First-principles data

- KSrIr4Ge4 (P4/mmm, no. 123): DFT-r2SCAN shear modulus 53 GPa, E-modulus 122 GPa
- RbFe2S3 (Cmcm, no. 63): DFT-r2SCAN mean atomic volume 24 Å3/atom [observed: volume = 23.52 Å³/atom (diffraction)]